Computed values

Ba2TiMoO6 (space group P4/mmm), -1% biaxial strain in the (001) plane / DFT (PBE) / density of states within about 0.2 eV of the Fermi level: 0.246 states/eV per atom / energy relative to the unstrained cell: 2.932 meV/atom / mean in-plane stress, positive in tension: -3.393 GPa
hexagonal rhenium diboride, 3 GPa / DFT (PBEsol) / volume: 9 Å³/atom; vs measured: ReB2 (P63/mmc) at ambient pressure: volume = 9.08 Å³/atom (diffraction)
Cu4NBr (space group P-43m) / PBE0 / calculated smallest direct gap: 2.820 eV
19H-SiC (space group P3m1), +2.25% biaxial strain in the (11-20) plane / DFT (PBEsol) / calculated band gap: 1.6 eV; vs measured: unstrained SiC (4H, P63mc): band gap = 3.26 eV (300 K)
La3AlO6 (space group P3m1) / r2SCAN meta-GGA / calculated smallest direct gap: 3.191 eV
magnesium antimonate (space group Cmmm) / PBE+D3(BJ) / mean electron mass: 0.22 m_e
ordered Si0.5Ge0.5 (space group Cm), 0.5 GPa / GFN1-xTB (tight binding) / volume: 23 Å³/atom
Zr4Hf3N7 (space group C2/m), under biaxial strain of +2% in the (001) plane / vdW-DF / density of states within about 0.4 eV of the Fermi level: 0.302 states/eV per atom
NbWS2Se2 (space group Pm), +0.75% uniaxial strain along [010] / PBE+D3(BJ) / density of states within about 0.4 eV of the Fermi level: 0.377 states/eV per atom / energy relative to the unstrained cell: 0.529 meV/atom / uniaxial stress, positive in tension: 1.293 GPa
Ba3ZrSn2O9 (space group P-3m1) / rigid-ion Morse (force field) / elastic constant C44: 96.71 GPa
VCoSi (space group F-43m) / SevenNet-l3i5 (machine-learned potential) (remark: without LO-TO splitting) / top optical phonon: 358 cm-1
SnSi5 (space group I-4m2), -3.6% strain applied along the [100] axis / SCAN (remark: doubtful: the gap is so narrow that the bands may be crossed or inverted) / calculated smallest direct gap: 0.153 eV
ordered Cd0.25Zn0.75O (space group Cm), -1% strain applied along the [100] axis / HSE06@PBE / calculated band gap: 1.9 eV; vs measured: Cd0.25Zn0.75O (alloy, P63mc): band gap = 2.46 eV (film, near-band-edge luminescence)
nickel indium sulfide (space group Fd-3m), -2.25% strain applied along the [111] axis / DFT (PBEsol) / density of states within about 0.4 eV of the Fermi level: 0.665 states/eV per atom / spin polarisation near the Fermi level: -23.49 % / largest spin moment on one atom: 0.673 μB / energy relative to the unstrained cell: 2.766 meV/atom / uniaxial stress, positive in tension: -1.961 GPa
zinc-blende gallium(III) arsenide, under biaxial strain of -1.5% in the (110) plane / GFN1-xTB (tight binding) / energy relative to the unstrained cell: 3.658 meV/atom / mean in-plane stress, positive in tension: -1.655 GPa
ordered Ca0.5Sr0.5TiO3 (space group Pmm2), under biaxial strain of -0.5% in the (001) plane / DFT (PBE) / energy relative to the unstrained cell: 0.346 meV/atom / mean in-plane stress, positive in tension: -0.919 GPa
Mg2Ag3Zn (space group R-3m) / MACE-MPA-0 (machine-learned potential) (remark: without LO-TO splitting) / top optical phonon: 239 cm-1
TlSe-type In0.5Ga0.5Se / rev-vdW-DF2 / energy relative to the P-6m2 structure: 9.06 meV/atom
Co2HfGe2 (space group Pbcm) / DFT (PBE) / lattice constant a: 7.554 Å / lattice constant b: 7.058 Å / lattice constant c: 5.271 Å
ordered Rb0.5K0.5CdF3 (space group Fm-3m) / vdW-DF2 / bulk modulus: 58 GPa
RuCu (space group P4/mmm) / DFT (PBEsol) / volume: 13 Å³/atom
ordered InAs0.75Sb0.25 (space group Cm), under biaxial strain of -1% in the (001) plane / DFT (PBEsol) / energy relative to the unstrained cell: 1.633 meV/atom / mean in-plane stress, positive in tension: -0.878 GPa
ordered CdSe0.75S0.25 (space group P-43m) / DFT (PBEsol) / calculated smallest direct gap: 0.445 eV
alpha-quartz germanium oxide (space group P3_221) / rigid-ion Morse (force field) / volume: 17 Å³/atom; vs measured: volume = 13.53 Å³/atom (diffraction)